Computed values

At the PBEsol level, LiMgF₂ in P4/mmm, #123 (external pressure of 10 GPa) shows an average DOS within approximately ±0.2 eV of the Fermi level of 0.208 states/eV per atom, an average band velocity magnitude at E_F of 4.529 10⁵ m/s, a G_Hill of 23.99 GPa, an E_VRH of 65.94 GPa, a c11 of 217.9 GPa and a c12 of 77.54 GPa.

Experimentally, unstrained NbN (P-6m2) has a volume of 10.44 Å³/atom (diffraction). At the PBE level, WC-type NbN in P6̄m2, #187 (-0.8% biaxial strain parallel to (101̄0)) shows an average volume per atom of 10.8 Å³/atom.

At the LDA level, HfZrO4 in Pc (remark: doubtful: it includes the strain energy of another functional's geometry) shows an E_form of -3.92 eV per atom.

According to PET-MAD-S 1.6 (machine-learned potential), ordered Hf₀.₅Ti₀.₅MoS₄ in C2/m, #12 has an average volume per atom of 19.5 Å³/atom.

According to SevenNet-l3i5 (machine-learned potential), Hf7NbN8 in C2/m has a G_Hill of 109.0 GPa, an E_VRH of 288.5 GPa, a ν (Hill average) of 0.323, a polycrystalline longitudinal sound velocity of 5.666 km s⁻¹, an aggregate shear-wave velocity V_S of 2.895 km s⁻¹ and a Θ_D (elastic) of 426.5 K.

According to HSE06, Mn3S4 in Fd-3m (remark: not the ground state) has a maximum atom-resolved spin moment of 4.383 μB.

At the HSE06@PBE level, ordered Ge₀.₂₅Si₀.₇₅O₂ in P4̄, #81 shows a calculated E_g (direct) of 7.198 eV.

According to PBEsol, Si₂CGe in Cm, #8 (-2% biaxial strain parallel to (010)) has an a of 12.35 angstrom, a b of 3.522 angstrom, a length of lattice vector c of 5.999 angstrom, a mass density of 3.962 g/cm³, an average nearest-neighbor distance of 2.021 angstrom and a d_min(Ge–first shell) of 2.268 angstrom.

According to PBE+U, K₂Ta₄Cr₂O₁₃ in C2/m, #12 has an average volume per atom of 14.8 Å³/atom.

Experiment gives unstrained Cu2ZnSnS4 (I-4) a volume of 20.02 Å³/atom (293 K, diffraction). According to PBEsol, Cu2ZnSnS4 in I-4 (-3% uniaxial strain along [001]) has an average volume per atom of 19.3 Å³/atom.

At the PBEsol level, ScTaO4 in Pnc2 shows a conduction-band effective mass of 1.38 m_e.

At the EAM (force field) level, TiTaWCo₉ in P3m1, #156 (remark: without LO-TO splitting) shows a maximum zone-center phonon frequency (no LO-TO splitting) of 338 cm-1.

In experiments on SeO2 (downeyite, P42/mbc), the density is 4.161 g/cm³ (X-ray). According to PBE, SeO₂ in P4₁2₁2, #92 has a mass density of 3.803 g/cm³, an average nearest-neighbor distance of 1.689 angstrom, an a of 5.200 angstrom, a length of lattice vector c of 7.167 angstrom and a mean distance d_avg of the 2 nearest atoms from the Se site of 1.689 angstrom.

At the PBE level, Si₃Sb₄ in I4̄3d, #220 shows a lowest zone-center optical phonon frequency (negative if imaginary) of 38.37 cm-1.

According to PBE+D3(BJ), TiPtTe4 in P2/m (at 2 GPa) has an average volume per atom of 24.6 Å³/atom.

Experiment gives unstrained BaSe (NaCl type, Fm-3m) a smallest direct gap of 3.66 eV (single crystal, 2 K, direct gap at X point). At the HSE06@PBE level, BaSe in Fm3̄m, #225 (constrained to the BaS lattice) shows a calculated E_g (direct) of 2.821 eV.

According to MACE-MPA-0 (machine-learned potential), calcite-type ScBO3 in R-3c has a G_Hill of 75.63 GPa, an E_VRH of 194.3 GPa, a c11 of 323.0 GPa, a c12 of 126.5 GPa, a c13 of 88.25 GPa and a c33 of 177.0 GPa.

At the PBE level, HfNi2Si2 in I4/mmm shows an average volume per atom of 13.6 Å³/atom.

According to HSEsol, Bi₂O₂Se in I4/mmm, #139 (-1.5% [001] uniaxial strain) has a calculated E_g (direct) of 1.981 eV.

In experiments on Mg0.25Zn0.75O (alloy, wurtzite, P63mc), the band gap is 3.8 eV (film, 300 K, optical absorption). At the PBE0@PBE level, ordered Mg₀.₂₅Zn₀.₇₅O in Amm2, #38 (-2.4% biaxial strain parallel to (010)) shows a calculated bandgap energy of 3.87 eV.

Experiment gives ZrTiO4 (Pbcn) a formation enthalpy of -2024.1 kJ/mol (298 K). At the r2SCAN level, ordered Zr₀.₅Ti₀.₅O₂ in I4̄m2, #119 shows an E_form of -3.48 eV per atom.

According to PBEsol, YMnGa in P4/nmm, #129 (remark: without LO-TO splitting) has a maximum zone-center phonon frequency (no LO-TO splitting) of 241 cm-1.

According to LDA, NbCd in Pmma, #51 has an average DOS within approximately ±0.2 eV of the Fermi level of 0.803 states/eV per atom and an average band velocity magnitude at E_F of 3.735 10⁵ m/s.

At the PBE0@PBE level, cubic CsPbCl₃ in Pm3̄m, #221 shows a calculated E_g (direct) of 3.522 eV.